According to DFT (PBEsol), an isolated sheet of WMo$_3$O$_{12}$ has an a-axis length of 3.753 Å, a b-axis length of 7.453 Å, an average nearest-neighbor distance of 1.796 Å and a separation of the outermost nuclei along the surface normal of 6.346 Å. According to r2SCAN meta-GGA, rhombohedral Mo$_6$SbS$_8$ (R$\bar{3}$) (+1.5% isotropic strain within the (0001) plane) has an a-axis length of 9.389 Å, a lattice parameter c of 11.14 Å, a ρ$_{calc}$ of 5.585 g/cm³, an average nearest-neighbor distance of 2.430 Å, a distance from sulfur to the closest atom in its first coordination shell of 2.397 Å and a longest S bond length in the first coordination shell of 2.634 Å. According to DFT (PBEsol), monoclinic YSc$_2$AlN$_4$ (Cm) (+2% isotropic strain within the (001) plane) has an a-axis length of 10.73 Å, a b-axis length of 3.228 Å, a lattice parameter c of 5.476 Å, a ρ$_{calc}$ of 4.659 g/cm³, an average nearest-neighbor distance of 2.193 Å and a distance from scandium to the closest atom in its first coordination shell of 2.155 Å. According to DFT (PBEsol), LuF3 (P-3c1) (+1.2% uniaxial strain along [0001]) has an a-axis length of 6.536 Å, a lattice parameter c of 6.837 Å, a ρ$_{calc}$ of 9.139 g/cm³, an average nearest-neighbor distance of 2.219 Å, a distance from lutetium to the closest atom in its first coordination shell of 2.184 Å and a longest Lu bond length in the first coordination shell of 2.384 Å. When unstrained LuF3 (orthorhombic, Pnma) is measured, the density is 8.3 g/cm³ (298 K). According to DFT (PBEsol), orthorhombic GeSi$_7$ (Amm2) has an a-axis length of 3.872 Å, a b-axis length of 7.734 Å, a lattice parameter c of 10.92 Å, a ρ$_{calc}$ of 2.734 g/cm³, an average nearest-neighbor distance of 2.359 Å and a distance from germanium to the closest atom in its first coordination shell of 2.388 Å. At the PBE+U level, monoclinic sodium iron double molybdate (NaFeMo$_2$O$_8$) (C2/c) shows an a-axis length of 9.971 Å, a b-axis length of 5.377 Å, a lattice parameter c of 14.00 Å and an angle β between the conventional lattice vectors a and c of 90.40 °. As measured, it has a = 9.87, b = 5.31, c = 13.57 Å (on the paper's own axes). At the DFT (PBE) level, tetragonal K$_3$Mn$_2$Cl$_7$ (I4/mmm) shows an a-axis length of 5.063 Å, a lattice parameter c of 25.62 Å, a ρ$_{calc}$ of 2.403 g/cm³ and an average nearest-neighbor distance of 2.699 Å. In the lab, it shows a = 5.027, c = 25.325 Å (K3Mn2Cl7 type, tetragonal, X-ray powder diffraction) and a density of 2.45 g/cm³ (K3Mn2Cl7 type, tetragonal, pycnometry). According to r2SCAN meta-GGA, Ga4Sb3P (P-43m) has an a-axis length of 5.965 Å, a ρ$_{calc}$ of 5.282 g/cm³ and an average nearest-neighbor distance of 2.513 Å. At the r2SCAN meta-GGA level, triclinic BaFe$_2$P$_2$O$_8$ (P$\bar{1}$) ([010] axis strained uniaxially by +1.6%) shows an a-axis length of 4.791 Å, a b-axis length of 4.874 Å, a lattice parameter c of 8.394 Å, a ρ$_{calc}$ of 4.580 g/cm³, an average nearest-neighbor distance of 1.717 Å and a distance from barium to the closest atom in its first coordination shell of 2.833 Å. At the DFT (PBE) level, tetragonal In$_2$SbAs (P$\bar{4}$m2) (+3% isotropic strain within the (001) plane) shows an a-axis length of 4.675 Å, a lattice parameter c of 6.198 Å, a ρ$_{calc}$ of 5.226 g/cm³, an average nearest-neighbor distance of 2.777 Å, a distance from antimony to the closest atom in its first coordination shell of 2.863 Å and a longest Sb bond length in the first coordination shell of 2.863 Å. According to r2SCAN meta-GGA, orthorhombic Y$_2$Sc$_2$InGa$_2$N$_7$ (Imm2) (-1% isotropic strain within the (010) plane) has an a-axis length of 3.176 Å, a b-axis length of 4.730 Å, a lattice parameter c of 22.10 Å, a ρ$_{calc}$ of 6.202 g/cm³, an average nearest-neighbor distance of 2.185 Å and a distance from indium to the closest atom in its first coordination shell of 2.232 Å. According to DFT (PBE), rhombohedral Zr$_3$CN (R3c) (+2.4% isotropic strain within the (0001) plane) has an a-axis length of 5.849 Å, a lattice parameter c of 15.73 Å, a ρ$_{calc}$ of 6.407 g/cm³, an average nearest-neighbor distance of 2.308 Å, a distance from zirconium to the closest atom in its first coordination shell of 2.301 Å and a longest Zr bond length in the first coordination shell of 2.363 Å. At the r2SCAN meta-GGA level, monoclinic TiIrSi$_2$ (P2$_1$/m) (-1% isotropic strain within the (001) plane) shows an a-axis length of 4.638 Å, a b-axis length of 3.942 Å, a lattice parameter c of 6.239 Å, a ρ$_{calc}$ of 8.753 g/cm³, an average nearest-neighbor distance of 2.427 Å and a distance from iridium to the closest atom in its first coordination shell of 2.417 Å. According to PBE+U, monoclinic BaNiCrF$_7$ (C2) has an a-axis length of 10.93 Å, a b-axis length of 9.988 Å, a lattice parameter c of 5.601 Å and an angle β between the conventional lattice vectors a and c of 117.4 °. At the DFT (PBE) level, monoclinic Ni$_2$TeCS$_2$ (P2$_1$) (-0.5% isotropic strain within the (001) plane) shows an a-axis length of 5.323 Å, a b-axis length of 5.911 Å, a lattice parameter c of 6.045 Å, a ρ$_{calc}$ of 5.623 g/cm³, an average nearest-neighbor distance of 2.022 Å and a distance from carbon to the closest atom in its first coordination shell of 1.711 Å. At the PBE+D3(BJ) level, ordered GaTe0.25Se0.25S0.5 (P3m1) ((0001) plane strained biaxially by -3.6%) shows an a-axis length of 3.641 Å, a lattice parameter c of 16.09 Å, a ρ$_{calc}$ of 4.941 g/cm³, an average nearest-neighbor distance of 2.421 Å, a distance from sulfur to the closest atom in its first coordination shell of 2.363 Å and a longest S bond length in the first coordination shell of 2.366 Å. According to DFT (PBE), rhombohedral Zr$_2$MnCoSe$_2$ (R3m) (-1% isotropic strain within the (0001) plane) has an a-axis length of 4.119 Å, a lattice parameter c of 20.40 Å, a ρ$_{calc}$ of 7.550 g/cm³, an average nearest-neighbor distance of 2.511 Å, a distance from zirconium to the closest atom in its first coordination shell of 2.489 Å and a longest Zr bond length in the first coordination shell of 2.894 Å. At the DFT (PBE) level, CoCu (P63/mmc) shows an a-axis length of 2.493 Å, a lattice parameter c of 8.509 Å, a ρ$_{calc}$ of 8.878 g/cm³ and an average nearest-neighbor distance of 2.493 Å. According to DFT (PBEsol), rhombohedral Li$_2$BiNbO$_6$ (R3) (-0.5% isotropic strain within the (0001) plane) has an a-axis length of 5.195 Å, a lattice parameter c of 14.06 Å, a ρ$_{calc}$ of 6.244 g/cm³, an average nearest-neighbor distance of 1.964 Å, a distance from niobium to the closest atom in its first coordination shell of 1.925 Å and a longest Nb bond length in the first coordination shell of 2.045 Å. According to DFT (PBEsol), orthorhombic TaNb$_5$N$_6$ (Pmm2) (-0.5% isotropic strain within the (100) plane) has an a-axis length of 2.940 Å, a b-axis length of 8.525 Å, a lattice parameter c of 5.042 Å, a ρ$_{calc}$ of 9.584 g/cm³, an average nearest-neighbor distance of 2.202 Å and a distance from tantalum to the closest atom in its first coordination shell of 2.195 Å. According to PBE+U, weberite-type Gd$_3$TaO$_7$ (C222$_1$) has an a-axis length of 7.696 Å, a b-axis length of 10.71 Å and a lattice parameter c of 7.571 Å. According to DFT (PBEsol), gallium nitride (GaN) ([0001] axis strained uniaxially by -0.5%) has an a-axis length of 3.186 Å, a lattice parameter c of 5.159 Å, a ρ$_{calc}$ of 6.132 g/cm³, an average nearest-neighbor distance of 1.945 Å, a distance from gallium to the closest atom in its first coordination shell of 1.945 Å and a longest Ga bond length in the first coordination shell of 1.948 Å. Measurements on unstrained GaN (hexagonal, P63mc) find a density of 6.1 g/cm³ (293 K). Measurements on unstrained GaN (wurtzite, P63mc) find a = 3.189, c = 5.186 Å (298 K). At the rev-vdW-DF2 level, trigonal ScGe$_2$SbTe$_5$ (P3m1) shows an a-axis length of 4.215 Å, a lattice parameter c of 17.06 Å, a ρ$_{calc}$ of 6.010 g/cm³ and an average nearest-neighbor distance of 2.932 Å. According to DFT (PBE), orthorhombic sodium peroxide (NaO) (Immm) (-1.2% isotropic strain within the (010) plane) has an a-axis length of 3.579 Å, a b-axis length of 4.940 Å, a lattice parameter c of 6.070 Å, a ρ$_{calc}$ of 2.413 g/cm³, an average nearest-neighbor distance of 1.951 Å and a distance from oxygen to the closest atom in its first coordination shell of 1.541 Å. As measured, unstrained NaO (P-62m) has a density of 2.61 g/cm³.